Calculated properties

As measured, unstrained SiO2 (C2/c) has a volume of 12.67 Å³/atom (298 K, diffraction). With r2SCAN+D3(BJ)-ATM, we obtain for moganite (SiO2) [C2/c, no. 15] (+1.5% (010) biaxial strain) an atomic volume of 12.7 Å³/atom.

With PBEsol+D3(BJ)-ATM, we obtain for beryllium cadmium oxide (BeCdO2) [I-42d, no. 122] an atomic volume of 10.1 Å³/atom.

Calculations on AlB3N4 [P-4m2, no. 115] ([110] axis strained uniaxially by +1.5%) with PET-OMat-S (machine-learned potential) yield an atomic volume of 7.1 Å³/atom.

With HISS, we obtain for AlLaSeS [Pm, no. 6] (-1.6% (001) biaxial strain) an atomic volume of 23.2 Å³/atom.

Calculations on TiPtSi [F-43m] (at 6 GPa) with DFT (PBEsol) yield an atomic volume of 16.1 Å³/atom.

With DFT-LDA, we obtain for LiLuNiSn intermetallic [F-43m, no. 216] (+1% (001) biaxial strain) an atomic volume of 15.8 Å³/atom.

Calculations on AuPO4 [C2/c, no. 15] with PET-OMAD-S (machine-learned potential) (remark: doubtful: it relaxed to a cell whose proportions differ from the given one's by over 8%) yield an atomic volume of 14.6 Å³/atom.

With r2SCAN meta-GGA, we obtain for Au2BeSiS4 [I-4, no. 82] an atomic volume of 18.8 Å³/atom.

Calculations on Rb2SiF2Cl4 [C2/m, no. 12] with r2SCAN0 yield an atomic volume of 24.9 Å³/atom.

With r2SCAN meta-GGA, we obtain for HgCd2SSe2 [Cmc2_1, no. 36] an atomic volume of 27.9 Å³/atom.

With r2SCAN meta-GGA, we obtain for TaTiMoP3 [R3] an atomic volume of 15.2 Å³/atom.

Calculations on La2NiGa [Amm2] with OFR2 yield an atomic volume of 24.2 Å³/atom.

Experiment gives SnO2 (P42/mnm) a volume of 11.91 Å³/atom (diffraction). With r2SCAN+D3(BJ), we obtain for tin oxide (SnO2) [Ibam, no. 72] an atomic volume of 16.9 Å³/atom.

Calculations on Zn2Mg2S3Se [P3m1, no. 156] with DFT-LDA yield an atomic volume of 21.1 Å³/atom.

Calculations on GaAl4As4Bi [I-4m2] with r2SCAN meta-GGA yield an atomic volume of 24.5 Å³/atom.

Calculations on chromium titanium tungsten nitride (CrTiWN3) [P3m1, no. 156] with optB88-vdW yield an atomic volume of 9.5 Å³/atom.

Calculations on TiWSi3C5 [P3m1, no. 156] ([11-20] axis strained uniaxially by -2.4%) with HSE06 hybrid DFT yield an atomic volume of 11.2 Å³/atom.

With HSE03, we obtain for Pd2In3 intermetallic [P-3m1, no. 164] (-1.6% (0001) biaxial strain) an atomic volume of 19.8 Å³/atom.

With r2SCAN meta-GGA, we obtain for MgCaPH [R-3m, no. 166] an atomic volume of 18.5 Å³/atom.

With DFT (PBEsol), we obtain for copper indium germanide (Cu3In2Ge) [P6/mmm, no. 191] an atomic volume of 17.2 Å³/atom.

Calculations on RhPt5 intermetallic [Cmmm, no. 65] (+3% (010) biaxial strain) with MACE-MPA-0 (machine-learned potential) yield an atomic volume of 15.7 Å³/atom.

With PET-OMAD-S+D3(BJ) (machine-learned potential), we obtain for SiSSe [P21/c] an atomic volume of 22.6 Å³/atom.

Calculations on hafnium carbide (Hf6C) [P-31m, no. 162] with r2SCAN+SOC yield an atomic volume of 20.1 Å³/atom.

Calculations on NbIr2Ga intermetallic [I4/mmm, no. 139] with HSE06 hybrid DFT yield an atomic volume of 14.9 Å³/atom.

In the lab, HgNi (P4/mmm) shows a volume of 13.99 Å³/atom (diffraction). With HISS, we obtain for HgNi intermetallic [Pm-3m, no. 221] an atomic volume of 14.9 Å³/atom.

With DFT (PBEsol), we obtain for Ge3Si [P-4m2] an atomic volume of 22.0 Å³/atom.

With MS-PBEl, we obtain for sodium silver gold fluoride (Na3Ag2AuF6) [C2/m, no. 12] (+0.8% (001) biaxial strain) an atomic volume of 16.4 Å³/atom.

Calculations on LiInAs [P-3m1] with r2SCAN meta-GGA yield an atomic volume of 22.8 Å³/atom.

With AM05, we obtain for Ti2WAl3 intermetallic [Cmmm, no. 65] an atomic volume of 15.4 Å³/atom.

With DFT (PBEsol), we obtain for Ga2BP3 [Cmc2_1, no. 36] an atomic volume of 16.8 Å³/atom.

Experimentally, GaAgTe2 (I-42d) has a volume of 29.51 Å³/atom (diffraction). Calculations on chalcopyrite GaAgTe2 with DFT (PBEsol) yield an atomic volume of 29.8 Å³/atom.

Measurements on LaOF (R-3m) find a volume of 15.96 Å³/atom (diffraction). With r2SCAN meta-GGA, we obtain for LaOF [F-43m] an atomic volume of 15.7 Å³/atom.